DFT results

r2SCAN gives the (010) face of cobalt tellurite (CoTeO$_3$) (space group Pbca) a surface energy of 0.4 J/m².

r2SCAN gives the (211) face of OsMn (space group Pm$\bar{3}$m) a work function of 4.3 eV.

HSE06 gives sodium pentafluorotellurate(IV) (NaTeF$_5$) (space group Pbcm) a calculated band gap of 6.6 eV.

r2SCAN predicts that alpha-tellurium dioxide has a bulk modulus of 40 GPa. When TeO2 (P41212) is measured, the bulk modulus is 46.75 GPa (tetragonal, 298 K, isothermal, Hill average from single-crystal constants, ultrasonic pulse).

r2SCAN gives the (110) face of CaLiSb (space group F$\bar{4}$3m) an ionization potential of 4.1 eV.

r2SCAN+U gives TaMnO$_4$ (space group P$\bar{1}$) a net moment of 0.0 μB per atom.

r2SCAN gives GaLi$_5$F$_8$ (space group Cmmm) a volume of 10 Å³ per atom.

r2SCAN gives the (310) face of A15 trimolybdenum silicide (space group Pm$\bar{3}$n) a surface energy of 2.9 J/m².

r2SCAN gives La3Ir3O11 (space group Pn-3) a volume of 13 Å³ per atom. In the lab, it shows a volume of 12.60 Å³/atom (diffraction).

HSE06 gives CaBaGe (space group Pnma) a calculated band gap of 0.7 eV.

r2SCAN+rVV10 predicts that HgK$_2$SiTe$_4$ (space group I$\bar{4}$2m) has a bulk modulus of 22 GPa.

r2SCAN+rVV10 gives Ag3SbTe3 (space group Pnma) an energy of formation of -0.1 eV per atom.

r2SCAN gives Ga$_3$Ru$_2$Ca (space group Cmcm) an energy of formation of -0.4 eV per atom.

HSE06 gives CaBe2P2 (space group P-3m1) a calculated least direct gap of 2.18 eV.

r2SCAN gives CrTi2O5 (space group C2/c) a largest atomic moment of 2.34 μB, a magnetisation of 0.28 T and a lead of parallel spins over the best other order of 22 meV per magnetic atom.

r2SCAN predicts that ordered Mg$_{0.5}$Zn$_{0.5}$SiAs$_2$ (space group I$\bar{4}$) has a calculated band gap of 1.5 eV.

r2SCAN predicts that Ta3GaC (space group Cmcm) has an energy of formation of -0.6 eV per atom.

r2SCAN gives CaGdO2 (space group R-3m) a volume of 14 Å³ per atom.

r2SCAN+rVV10 predicts that the (010) surface of RbTl2GeS3 (space group C2/m) has a surface energy of 0.3 J/m².

PBEsol+DMFT at 600 K, paramagnetic gives IrBiBa$_2$O$_6$ (space group R$\bar{3}$) an instantaneous local moment by DMFT of 1.941 μB, a lasting local moment by DMFT of 1.50 μB and a paramagnet's gap by DMFT of 0.0 eV.

the RPA on the volume (on r2SCAN's orbitals) predicts that Ni7B3 (space group P63mc) has a volume by the RPA of 9.17 Å³ per atom.

r2SCAN+U gives WTaO$_5$ (space group C2/c) an energy of formation of -2.6 eV per atom.

r2SCAN predicts that KNi4Sb12 (space group Im-3) has an energy of formation of -0.2 eV per atom.

r2SCAN+U gives V4O7 (space group P-1) a largest atomic moment of 1.43 μB, a magnetisation of 0.626 T and a lead of parallel spins over the best other order of 7 meV per magnetic atom.

r2SCAN+DMFT at 600 K with a fixed double counting, paramagnetic gives spinel cadmium chromium selenide a paramagnet's gap by DMFT of 1.2 eV, a largest instantaneous local moment along one axis by DMFT of 3.41 μB and a paramagnet's largest lasting local moment along one axis by DMFT of 3.20 μB. When it is measured, the band gap is 1.16 eV (20 K).

diffusion Monte Carlo on cohesion (with LDA's fixed nodes) gives lithium perchlorate (LiClO$_4$) (space group Pnma) a cohesive energy by diffusion Monte Carlo of 2.84 eV per atom.

r2SCAN predicts that Ta3Mo2Os (space group P-3m1) has a shear modulus of 125 GPa and a Young's modulus of 323 GPa.

PBEsol+DMFT at 600 K with a fixed double counting predicts that Sn$_4$MnTi (space group P6$_2$22) has a magnetic ions' share of the states at the poorer edge of the gap by DMFT, taken as 0 if there is no gap or a wide band sets it of 0.00 % and a mean lasting moment of the Mn atoms by DMFT of 2.97 μB.

r2SCAN predicts that IrLu$_2$Ge$_2$ (space group C2/m) has a volume of 20 Å³ per atom.

r2SCAN gives FeScP (space group Pnma) a shear modulus of 94 GPa and a Young's modulus of 227 GPa.

r2SCAN predicts that V$_4$Mn$_3$NaO$_{12}$ (space group Im$\bar{3}$) has a calculated band gap of 0.0 eV.

r2SCAN+rVV10 predicts that vanadium pentoxide (V$_2$O$_5$) (space group C2/m) has a volume of 12 Å³ per atom. Experimentally, it has a volume of 12.42 Å³/atom (diffraction).